According to GGA-PBE, CrFeAs (#189) (remark: not the ground state) has a density of states within about 0.2 eV of the Fermi level of 0.925 states/eV per atom, a spin polarisation near the Fermi level of 26.51 % and a largest spin moment on one atom of 2.392 μB. As measured, CrFeAs (P-62m) has an ordered moment of 1.11 μB (single crystal, for Cr, 2.5 K, single-crystal neutron diffraction).
According to GGA-PBEsol, rock-salt SnSe (Fm-3m) (remark: without LO-TO splitting) has a highest zone-center phonon frequency of 34 cm⁻¹.